How well do first-principles methods describe NaBrO3 (P213)?

Bulk modulus: lab: 29.71 GPa (cubic, single crystal, 300 K, Hill average of single-crystal constants, adiabatic, ultrasonic pulse); 29.96 GPa (cubic, single crystal, 298 K, Hill average of single-crystal constants, adiabatic, ultrasonic pulse) | calculated: DFT (PBE) 24.5 GPa; HSE06 hybrid DFT 27.2 GPa; DFT-LDA 41.3 GPa; revPBE 17.1 GPa; BLYP 22.8 GPa; revPBE+D3 28.2 GPa; r2SCAN meta-GGA 32.6 GPa; DFT (PBEsol) 29.1 GPa; r2SCAN+D4 34.7 GPa; AM05 23.4 GPa; PBE0 27.3 GPa; optB88-vdW 33.6 GPa; B3LYP 26.7 GPa; SCAN 36.1 GPa
Shear modulus: lab: 16.68 GPa (cubic, single crystal, 298 K, Hill average of single-crystal constants, adiabatic, ultrasonic pulse); 16.69 GPa (cubic, single crystal, 300 K, Hill average of single-crystal constants, adiabatic, ultrasonic pulse) | calculated: DFT (PBEsol) 17.7 GPa; r2SCAN meta-GGA 18.8 GPa; revTPSS 15.9 GPa; vdW-DF-cx 17.8 GPa; MS2 17.5 GPa; LAK 20.6 GPa; rev-vdW-DF2 18.9 GPa; BLYP 14.2 GPa; DFT-LDA 22.9 GPa; HSE06 hybrid DFT 16.8 GPa; PBE0 17 GPa; vdW-DF3-opt2 19.6 GPa; DFT (PBE) 15 GPa; PBE+D3 18 GPa
Static dielectric constant: lab: 5.7 (298 K, unclamped, at 1 kHz) | calculated: DFT (PBE) 6.41; revPBE 6.99; r2SCAN0 5.48; r2SCAN+D4 5.78; r2SCANh 5.65; PBE+D3 6.18; HSEsol 5.83; revPBE+D3 6.1; r2SCAN meta-GGA 5.8; PBE0 5.88; DFT (PBEsol) 6.42; r2SCAN+D3 5.75; DFT-LDA 6.51; HSE06 hybrid DFT 5.88
C12: lab: 19.1 GPa (cubic, single crystal, 298 K); 17.6 GPa (single crystal); 16.76 GPa (single crystal); 17.1 GPa (at 298 K, by ultrasonic pulse superposition) | calculated: DFT (PBEsol) 15.7 GPa; HSE06 hybrid DFT 15.1 GPa; BLYP 13.2 GPa; AM05 12.5 GPa; optB86b-vdW 16.5 GPa; PBE0 15.2 GPa; DFT-LDA 23.2 GPa; RPBE 10.4 GPa; DFT (PBE) 13.8 GPa; r2SCAN meta-GGA 17.7 GPa; vdW-DF3-opt2 17.3 GPa; r2SCANh 17.9 GPa; revTPSS 12.2 GPa; rev-vdW-DF2 16.5 GPa
Longitudinal speed of sound: lab: 3.954 km/s (cubic, single crystal, 298 K, Hill average of single-crystal constants, adiabatic, ultrasonic pulse) | calculated: DFT (PBE) 3.76 km/s; SCAN 4.32 km/s; vdW-DF2 4.2 km/s; BEEF-vdW 3.77 km/s; LAK 4.4 km/s; DFT-LDA 4.43 km/s; AM05 3.69 km/s; DFT (PBEsol) 3.96 km/s; optB88-vdW 4.21 km/s; PBE+D3 4.05 km/s; r2SCAN meta-GGA 4.13 km/s; MS2 4 km/s; RPBE 3.33 km/s; revPBE+D3 3.96 km/s
Lattice constant a: lab: 6.707 Å (cubic, powder, 301 K, X-ray diffraction); 6.707 Å (303 K, X-ray diffraction) | calculated: HSE06 hybrid DFT 6.742 Å; rVV10 6.686 Å; optB86b-vdW 6.684 Å; PBE0 6.737 Å; MS2 6.691 Å; DFT-LDA 6.492 Å; BEEF-vdW 6.862 Å; revPBE 7.031 Å; revPBE+D3 6.749 Å; DFT (PBEsol) 6.673 Å; r2SCAN meta-GGA 6.66 Å; rev-vdW-DF2 6.694 Å; DFT (PBE) 6.83 Å; r2SCAN+rVV10 6.609 Å
Volume: lab: 15.09 Å³/atom (diffraction) | calculated: DFT-LDA 13.68 Å³/atom; HSE06+D3 14.48 Å³/atom; DFT (PBEsol) 14.86 Å³/atom; revPBE 17.38 Å³/atom; PBE+D3 15.08 Å³/atom; HSEsol 14.58 Å³/atom; HSE06 hybrid DFT 15.32 Å³/atom; r2SCAN meta-GGA 14.85 Å³/atom; r2SCAN+D4 14.59 Å³/atom; AM05 15.64 Å³/atom; DFT (PBE) 15.93 Å³/atom; PBE0 15.29 Å³/atom; B3LYP 15.64 Å³/atom; r2SCANh 14.73 Å³/atom
Debye temperature: lab: 247 K | calculated: DFT (PBE) 286 K; vdW-DF2 318 K; MS2 307 K; HSE06+D3 328 K; B3LYP 300 K; AM05 286 K; DFT (PBEsol) 308 K; HSE06 hybrid DFT 302 K; rVV10 324 K; r2SCAN0 325 K; PBE0 303 K; vdW-DF3-opt2 323 K; DFT-LDA 346 K; r2SCAN meta-GGA 318 K
Band gap: lab: 4.85 eV (optical gap, single crystal, fundamental absorption, indirect transitions, optical absorption) | calculated: RPBE 4.68 eV; DFT (PBEsol) 4.44 eV; vdW-DF2 4.02 eV; LAK 5.27 eV; vdW-DF3-opt2 4.38 eV; r2SCAN+rVV10 5.13 eV; DFT (PBE) 4.51 eV; HSE06 hybrid DFT 6.35 eV; optB88-vdW 4.35 eV; BLYP 4.37 eV; PBE0 7.34 eV; DFT-LDA 4.44 eV; r2SCAN meta-GGA 5.19 eV; revPBE 4.53 eV
C44: lab: 15.08 GPa (single crystal); 15.1 GPa (single crystal, 298 K, ultrasonic); 15 GPa (cubic, single crystal, 298 K); 15.05 GPa (single crystal) | calculated: DFT (PBE) 14.3 GPa; PBE+D3 16.2 GPa; MS2 16.2 GPa; DFT-LDA 20.4 GPa; DFT (PBEsol) 16.3 GPa; r2SCAN+D4 17.3 GPa; r2SCAN meta-GGA 16.7 GPa; BLYP 14.1 GPa; SCAN 18.9 GPa; r2SCAN+D3 17.5 GPa; PBE0 16.2 GPa; HSE06 hybrid DFT 16.1 GPa; revPBE 11.4 GPa; revTPSS 14.6 GPa